First-principles data

compound, symmetry, case, functional, remark, theoretical band gap [eV], expt.
trigonal In2NiAg, No. 156, at p = 8 GPa, r2SCAN, -, 0.00, -
tetragonal Pd6FeHf, No. 123, "biaxially strained by -2.4% in the (001) plane, cell otherwise fixed", HSE06, -, 0.00, -
monoclinic Cd4CuAg, No. 12, same cell size and shape as AgCuZn4, r2SCAN, -, 0.00, -
orthorhombic Al2In3P2As3, No. 44, -, r2SCAN, -, 1.17, -
tetragonal Zn2PdAgTi8, No. 139, uniaxial strain ε = -0.5% along [001], PBEsol, -, 0.00, -
monoclinic K4RbCsI6, No. 12, -, HSE06, -, 4.81, -
tetragonal Mo4Ti3, No. 139, under biaxial strain of +0.8% in the (001) plane, r2SCAN+SOC, -, 0.00, -
monoclinic Sn2Ir2SeS, No. 7, under biaxial strain of -1.2% in the (010) plane, HSE06, -, 1.11, -
ScSb3Se4Te2, -, "2D sheet, uniaxial strain of +3% in the sheet plane, transverse to the shortest primitive vector, no Poisson relaxation", HSE06, -, 1.33, -
tetragonal CuMg3Ba4, No. 123, -, r2SCAN+SOC, -, 0.00, -
monoclinic PtCo3V2, No. 5, -, PBEsol, -, 0.00, -
rhombohedral In2CdSiO6, No. 146, -, TPSS, -, 1.40, -
monoclinic Zn2Cd2Se3Te, No. 5, -, evGW0@r2SCAN, -, 1.82, -
monoclinic Ba2OHI, No. 12, -, LDA, -, 2.84, -
Sn2STe3, P-3m1, -, LDA, -, 0.00, -
tetragonal Cu4KS3, No. 123, under biaxial strain of +1% in the (001) plane, HSE06, -, 0.00, "unstrained Cu4KS3 (P4/mmm): band gap = 0 eV (metallic, no gap)"
orthorhombic Cu3Co, No. 59, -, PBEsol, not the ground state, 0.00, -
Co2NiAl3, P3m1, -, PBEsol+DMFT, -, 0.00, -
monoclinic Al4GaInSc6N12, No. 8, -, HSE06, -, 3.61, -
tetragonal Bi4Hf5, No. 87, -, HSE06, -, 0.00, -
Sr3Ni, P6322, on the lattice of Sr3Pt, optB88-vdW, -, 0.00, -
distorted 1T-NbTe2, -, -, HSE06+D3(BJ), -, 0.00, "band gap = 0 eV (a metal, no gap)"
tetragonal Pd2Nb5, No. 139, -, HSEsol, -, 0.00, -
tetragonal ZnCdMg2Te4, No. 121, under biaxial strain of -1% in the (001) plane, HSE06, -, 2.42, -
cubic CO2, No. 225, -, vdW-DF-cx, -, 0.00, -
triclinic C28H14Cl2N4, No. 2, under biaxial strain of +0.75% in the (001) plane, HSE06+D3(BJ), "doubtful: the k-mesh, or the interpolation on it, may be too coarse", 0.23, -
Nb3Au, Pm-3n, -, HSE12, -, 0.00, "band gap = 0 eV (A15, a metal, no gap)"
NaSrSb, P63/mmc, -, LDA, -, 0.00, -
rhombohedral SbBTe, No. 166, -, HSE06, -, 0.00, -
antifluorite Mg2C, -, under biaxial strain of -0.75% in the (001) plane, r2SCAN, -, 1.09, -
Pb2MgCdSn2Se6, C2, -0.5% biaxial strain in the (010) plane, HSE06, -, 0.60, -
orthorhombic Ga6N3P2As, No. 25, -, r2SCAN, -, 0.00, -